Calculated properties

r²SCAN+rVV10 gives KSnCl3 (space group Pnma) a mass density of 3.19 g/cm^3, an energy relative to the most stable decomposition products of 1 meV per atom and a cohesive energy of 3.33 eV atom⁻¹.
VASP (PBEsol with hybrid band edges) predicts that 10% AlSb-alloyed GaSb:Zn (N_Zn = 10^18.5 cm⁻³, T_growth = 525 °C, anion share = 0.2) has a base-10 logarithm of the hole concentration per cm³ of 18.51, a solid solubility as log10(atoms/cm³) of 19.91 and a thermodynamic supersaturation of -0.494 eV.
r²SCAN predicts that Ga4Ir5Sn (space group P4/mmm, #123) has an average volume per atom of 14.5 Å^3/atom.
r²SCAN predicts that Ba2V2O7 (barium pyrovanadate) (space group P-1, #2) has an average volume per atom of 16.4 Å^3/atom.
r²SCAN predicts that the (0 0 1) surface plane of Au4BaSc4 (space group P4/nmm, #129) has a WF of 1.87 eV.
r²SCAN predicts that the (0 0 1) surface plane of D022 Ga3Hf (space group I4/mmm, #139) has a γ_surf of 1.60 J/m2.
Our DFT code (r²SCAN) gives InAs on AlIn3As4 at +0.25% strain, cation first (remark: positive if it keeps its carrier in the second material) a valence band discontinuity of -0.194 eV and a conduction band offset (CBO) of -0.360 eV.
r²SCAN predicts that P2SSi6 (space group Pmma, #51) has an average volume per atom of 23.2 Å^3/atom.
r²SCAN gives GaN: GaN with 1 Al and 2 H added, and 1 Ga removed, in charge state +2, structure e9ca60 an energy relative to the starting structure of -0.35 eV.
r²SCAN gives the (101) surface of AcAlGe (space group Imma) a γ_surf of 0.92 J/m2.
PBE+U predicts that Pd(100)|NiO|NiO|MgO at +0.4% strain has a work function Φ of 3.57 eV, an ordering energy ΔE of 87.7 meV and a W_sep of 0.824 J/m2.
PBE predicts that Sc3Si2 (space group P4/mbm, #127) has a surface energy for the energetically favored orientation and termination of 1.33 J/m2.
r²SCAN+rVV10 gives B2 LuRh a mass density of 12.63 g/cm^3, a cohesive energy of 6.23 eV atom⁻¹ and a DOS at the Fermi level of 0.31 per eV per atom.
HSE06 with PBEsol spin-orbit shift gives WSe2 doped to 10^20.65 cm⁻³ with niobium, grown at 1100 °C in 10^−3 bar of hydrogen with the anion chemical potential a fraction 0.55 of the way from the anion-poor to the anion-rich limit, and subsequently annealed at 775 °C an acceptor level EA of 0.139 eV.
r²SCAN gives ZrP2O7 (space group Pnnm) an average volume per atom of 15.7 Å^3/atom. When ZrP2O7 (Pbca) is measured, the volume is 14.01 Å³/atom (diffraction).
VASP (PBEsol with hybrid band edges) gives a solid solution of 10% Si in Ge grown at 900 °C and containing 10^20.45 Ga dopant atoms per cm³ a base-10 logarithm of the hole concentration per cm³ of 20.45 and an acceptor level EA of 0.0117 eV.
PBE gives Cu–0.15% Zr with a grain size of 200 nm and Σ5(310) grain boundaries a self-diffusion activation energy in the solute-covered boundary of 1.36 eV and an energy of the segregated relative to the unsegregated state of -1.80 eV.
r²SCAN+rVV10 predicts that LaRbSe2 (space group R-3m, #166) has a computed band gap of 2.59 eV.
VASP (PBEsol, Makov-Payne) predicts that HfO2 with a vacant four-coordinated site next to titanium and scandium under Δμ(O) = −4.15 eV conditions (remark: Fermi level 2 eV below the conduction edge) has a formation energy (E_form) of 1.67 eV.
r²SCAN+rVV10 gives BeO (beryllia) (space group Pbam, #55) a mass density of 3.00 g/cm^3 and a cohesive energy of 6.37 eV atom⁻¹. In the lab, BeO (P63mc) shows a cohesive energy of 6.09 eV per atom. In the lab, BeO (wurtzite, P63mc) shows a density of 3.02 g/cm³ (ceramic, 298 K).
PBE gives the (0 1 0) surface plane of BaPb (space group Cmcm, #63) a WF of 2.07 eV.
r²SCAN gives TlVO3·H2O (space group P21) an average volume per atom of 13.3 Å^3/atom.
r²SCAN predicts that BLiO12Si5 (space group P1, #1) has a mass density of 1.58 g/cm^3, an energy relative to the most stable decomposition products of 73 meV per atom and a cohesive energy of 6.29 eV atom⁻¹.
PBE gives H–Si(O)–Si–Cl dimers at +1.5% strain a combined strain and steric hindrance energy of 1.03 eV per dimer.